crystal	symmetry	theory	remark	volume [Å³/atom]	expt.
BaLaSi2	Cmcm	MACE-MPA-0 (machine-learned potential)	-	29	-
Sb2Si2O7	C2/m, No. 12	r2SCAN meta-GGA	-	13	-
Y10FeNiTe8	P4/m	DFT (PBEsol)	-	27	-
K2NaScF6	I4/m, No. 87	r2SCAN meta-GGA	-	15	K2NaScF6 (Fm-3m): volume 15.20 Å³/atom (diffraction)
CaTiF6	R-3m, No. 166	r2SCAN+D3(BJ)-ATM	-	12	-
Pd4Pt2CoAl2	Cm, No. 8	r2SCAN meta-GGA	-	14	-
Sr4MgZn3	I4/mmm	r2SCAN meta-GGA	-	31	-
Mg2SeIBr	C2/m, No. 12	r2SCAN+D3(BJ)	-	26	-
Ta4AlGe	I422, No. 97	r2SCAN meta-GGA	-	17	-
CdHg3ZnTe5	Imm2, No. 44	DFT (PBEsol)	-	33	-
Sr3SnGe2F18	R32, No. 155	SevenNet-l3i5+D3(BJ) (machine-learned potential)	-	16	-
SrPbH6	R-3	r2SCAN meta-GGA	-	12	-
Cu2In2Sb	C2/m, No. 12	PET-MAD-S 1.6 (machine-learned potential)	-	21	-
Ag4Sn	I4/m, No. 87	PET-OMat-S (machine-learned potential)	-	19	-
CdHg2Se2Te	Cmc21, No. 36	r2SCAN meta-GGA	-	31	-
FrHPo	Amm2, No. 38	HSE06 hybrid DFT	-	39	-
Al4Te3S3	Cm, No. 8	PET-OMat-S (machine-learned potential)	-	29	-
Hf3ZrCo4Ni4Zn4	P-43m, No. 215	PET-OMat-S (machine-learned potential)	-	14	-
Y8P4Te3Se	Imm2, No. 44	DFT (PBEsol)	-	24	-
TaPtS2Se2	Cm, No. 8	BEEF-vdW	-	23	-
MgTe	R-3m, No. 166	rVV10	-	33	MgTe (P63mc): volume 33.00 Å³/atom (diffraction)
Ba4CaZn	P4/mmm, No. 123	HSE06 hybrid DFT	-	52	-
La2Ni2Zn	Immm	DFT (PBEsol)	-	20	-
W3Ga	Pm-3n, No. 223	r2SCAN meta-GGA	-	15	-
VFe2Pd6	Fmmm	DFT (PBEsol)	doubtful	14	-
Ba2Au6Tl3In3	Pm, No. 6	optB88-vdW	-	27	-
CaSc2Zn9	C2/m, No. 12	r2SCAN+D3(BJ)	-	16	-
ZrTe	P4/nmm, No. 129	rVV10	-	26	ZrTe (P-6m2): volume 23.63 Å³/atom (diffraction)
RbAgS3	C2/c, No. 15	DFT (PBEsol)	-	26	-
Tl2CdSe2	Pbam, No. 55	PET-MAD-S 1.6 (machine-learned potential)	-	30	-
Cu5P2	Ibam, No. 72	r2SCAN+D3(BJ)-ATM	-	12	-
AgAuInAlTe4	C2, No. 5	DFT (PBEsol)	-	31	-